DFT results

According to DFT-PBEsol, a (11-20)-oriented surface of AsGa3P2 in P3m1 (5.8 Å film) has a mean nearest-neighbour distance of 2.355 Å, a z_max − z_min of the slab's atomic positions of 4.532 Å and a shortest interatomic distance of 2.319 Å.
According to DFT-PBE, a (100)-oriented surface of KMnP in P4/nmm (9.5 Å film) (remark: not the ground state) has a magnetization M of 0.75 μB/atom.
At the DFT-PBE level, a neutral native P interstitial in AlAs2Ga10InP10 in P1 (24-atom cell, from the pure elements) (remark: doubtful: it includes the strain energy of another functional's geometry) shows a defect formation enthalpy ΔH_f of 2.79 eV.
According to HSE06@PBE, a (010)-oriented surface of ordered Na0.5Li0.5AlO2 in C2/m (7.1 Å film) has a calculated VBM–CBM gap of 4.77 eV.
According to hybrid DFT (HSE06), S incorporated on the As sublattice in chalcopyrite As2BeSi (1 in 16) (remark: doubtful) has a total magnetic moment per cell of 0.000 μ_B and a largest single-site spin moment (m_max) of 0.000 μ_B.
According to HSE06@PBE, the (11-20) surface of Al2CS in R3m (6.9 Å film) has a calculated VBM–CBM gap of 1.99 eV.
According to HSE06@PBE, a (111)-oriented surface of vacancy-ordered double perovskite Cl6Cs2Hf (11.9 Å film) has a calculated smallest direct gap of 5.864 eV. In experiments on bulk Cl6Cs2Hf (Fm-3m), the optical gap is 5.6 eV (powder, photoluminescence excitation maximum of the intrinsic 375 nm emission).
According to DFT-PBE, AlAs2B in P-4m2 has a lattice constant a of 3.684 Å and a c-axis lattice parameter of 5.463 Å.
According to DFT (LDA), a neutral Ni vacancy (next to 3 Cd, 2 Ni and 6 Ti) in CdNiTi in P-62m (27-atom cell) has a density of states within about 0.4 eV of the Fermi energy of 0.977 states/eV per atom.
According to DFT (LDA), a neutral Ru antisite on the Rh site in RhRu3 in P-6m2 (36-atom cell, Ru-rich) (remark: doubtful: it includes the strain energy of another functional's geometry) has a defect formation enthalpy ΔH_f of 0.02 eV.
At the HSE06@PBE level, the (100) surface of InAlP2 in P-4m2 (14.0 Å film) shows a calculated VBM–CBM gap of 1.67 eV. As measured, In0.5Al0.5P (zincblende random alloy, F-43m) has a smallest direct gap of 2.6 eV (film, low-temperature optical absorption).
According to DFT-PBEsol, a (0001) film of In (about 8 Å thick, with Ge for the outermost In) has a mean nearest-neighbour distance of 3.015 Å, an out-of-plane distance between the outermost atoms of 4.672 Å and a distance from a substituted site to the nearest host atom in the film of 3.015 Å.